Calculated properties

formula; symmetry; case; observed; theory; result
tetragonal intermetallic Ca₂InGa₇; P4̄m2, tetragonal; -; -; r²SCAN; "number of electrons in occupied 5s states per In atom 1.0; indium 5s band centre (filled states only, Fermi level at zero) -6.21 eV; number of electrons in occupied 5p states per In atom 2.1; indium 5p band centre (filled states only, Fermi level at zero) -4.13 eV; number of electrons in occupied 4s states per Ga atom 1.1; gallium 4s band centre (filled states only, Fermi level at zero) -6.85 eV"
SnN2F4; P-1; 119Sn Mössbauer spectrum; -; r2SCAN+rVV10; "isomer shift at Sn nuclei (CaSnO₃ or SnO₂ standard) -0.06 mm/s; quadrupole splitting ΔEQ of Sn 2.29 mm/s; zz component of the Sn electric-field-gradient tensor in its principal axis system -25.2 ×10²¹ V/m²; EFG asymmetry parameter η at the Sn site 0.77"
triclinic barium zinc plutonium oxide Ba₄ZnPu₃O₁₂; P1̄, triclinic; -; -; r2SCAN+U; E_form -3.05 eV/atom
Sr3Al2As4; Pnnm; -; -; r2SCAN+rVV10; me* 0.34 mₑ
CaZn2AlSi; Imm2; -; -; r²SCAN; "partial DOS of Ca 3d states at EF per eV and Ca atom 0.29; partial DOS of Zn 3d states at EF per eV and Zn atom 0.007; partial DOS of Al 3p states at EF per eV and Al atom 0.22; partial DOS of Si 3p states at EF per eV and Si atom 0.13"
monoclinic NaN₂H₆Br; C2/c, monoclinic; -; -; r2SCAN+rVV10; E_form -0.65 eV/atom
cubic tungsten nickel nitride W₃Ni₂N; P4₁32, cubic; -; -; r²SCAN; "modulus of rigidity (G) 170 GPa; Young modulus 435 GPa; Poisson ratio 0.28; D_calc 15.6 g/cm3; hydrostatic bulk modulus 327 GPa; AU 0.09"
monoclinic calcium lead cadmium chloride Ca₂PbCdCl₈; P2/m, monoclinic; -; -; r2SCAN+rVV10; mean atomic volume 27.6 Å^3/atom
tetragonal strontium silver arsenide SrAg₄As₂; P4₂/mnm, tetragonal; -; -; HSE06; calculated energy band gap 0.00 eV
In2CrF6; P-1; -; -; r2SCAN+U shifted to the HSE06 gap; "long-wavelength index of refraction 1.74; ion-clamped dielectric constant 3.03; real part of the complex refractive index at 589 nm 1.80; long-wavelength Δn 0.178; refractive-index anisotropy at 589 nm 0.237; Vd 15"
tetragonal zirconium iron boride ZrFe₄B₂; P4₂/mnm, tetragonal; -; -; r²SCAN; "modulus of rigidity (G) 110 GPa; Young modulus 275 GPa; Poisson ratio 0.25; D_calc 7.24 g/cm3; hydrostatic bulk modulus 185 GPa; AU 0.25"
orthorhombic intermetallic V₁₂CrGa₃; Pmmm, orthorhombic; -; -; r²SCAN; "NN V–V separation 2.30 Å; V–Cr nearest-neighbor distance 2.60 Å; V–Ga nearest-neighbor distance 2.65 Å"
monoclinic lithium bismuth manganese sulfide Li₂BiMnS₄; P2/m, monoclinic; -; -; r²SCAN; "saturation magnetisation μ_0M_s 0.31 T; spin polarisation P(EF) 96 %"
Eu3S4; I-43d; -; -; r²SCAN; calculated band gap of the insulating spin channel 3.32 eV
RbFeCl3; C2/c; -; RbFeCl3 (P63/mmc): ordered moment 2 μB (for Fe, 1.6 K, neutron powder diffraction); r2SCAN+U; "largest sphere-integrated spin magnetisation 3.60 μB; energy difference E_non-AM − EAM between the most stable non-altermagnetic and altermagnetic orders -1.0 meV per magnetic atom"
orthorhombic palladium sulfide Pd₂S₃; Cmcm, orthorhombic; -; -; r2SCAN+SOC; "spin splitting of the valence band 0.00 meV; valence-band spin-splitting coefficient α 0.00 eV Å; CB spin splitting 0.00 meV; conduction-band spin-splitting constant α 0.00 eV Å"
hexagonal ZrTh₂B₆C₃; P6/mmm, hexagonal; -; -; r²SCAN; "C_abs/V of a small sphere in water (400–700 nm) 19 μm²/μm³; C_abs/V of a small sphere in water (700–1350 nm) 6.4 μm²/μm³"
triclinic scandium titanium sulfide ScTi₃S₆; P1̄, triclinic; -; -; r²SCAN; "Drude plasma frequency 0.87 eV; RMS Fermi velocity 1.76 ×10⁵ m/s; product of electrical resistivity ρ and carrier mean free path λ 126 ×10⁻¹⁶ Ω m²; minimum unscreened plasma frequency 0.52 eV; highest plasma frequency ωp in any direction 1.28 eV; resistivity–mean free path product along the best axis 67.9 ×10⁻¹⁶ Ω m²"
rhombohedral intermetallic Pt₂CuAg; R3̄m, rhombohedral; -; -; r²SCAN; "450 nm reflectance 57 %; 550 nm reflectance 61 %; 633 nm reflectance 65 %; 650 nm reflectance 66 %"
tetragonal intermetallic YMg₄In₂; P4₂/mnm, tetragonal; -; -; r²SCAN; "zz component of the Y electric-field-gradient tensor in its principal axis system -1.66 ×10²¹ V/m²; EFG asymmetry parameter η at the Y site 0.88; zz component of the Mg electric-field-gradient tensor in its principal axis system 0.68 ×10²¹ V/m²; EFG asymmetry parameter η at the Mg site 0.61; Mg quadrupolar coupling constant CQ (absolute value) 3.26 MHz; max. NQR freq. (Mg) 0.921 MHz"
orthorhombic yttrium rhodium antimonide Y₂RhSb; Amm2, orthorhombic; -; -; r²SCAN; "ε2 at 0.5 eV excluding the intraband (Drude) term 34; ε2 at 0.75 eV excluding the intraband (Drude) term 41; ε2 at 1 eV excluding the intraband (Drude) term 34; ε2 at 1.25 eV excluding the intraband (Drude) term 19; ε2 at 1.5 eV excluding the intraband (Drude) term 18; ε2 at 2 eV excluding the intraband (Drude) term 16"
monoclinic C₂H₆TeI₂ (dimethyltellurium diiodide); C2/c, monoclinic; -; -; r2SCAN+rVV10; "pressure coefficient of the band gap dE_g/dP -314 meV/GPa; calculated band gap volume deformation potential 2.79 eV; calculated aV (lowest direct gap) 2.79 eV; hydrostatic bulk modulus 8.9 GPa"
tetragonal C₂O₅F₂; P4₁2₁2, tetragonal; -; -; r²SCAN; non-SOC r2SCAN band gap 5.36 eV
hexagonal scandium gold germanide ScAuGe; P6̄m2, hexagonal; -; -; r²SCAN; "450 nm reflectance 53 %; 550 nm reflectance 53 %; 633 nm reflectance 52 %; 650 nm reflectance 53 %"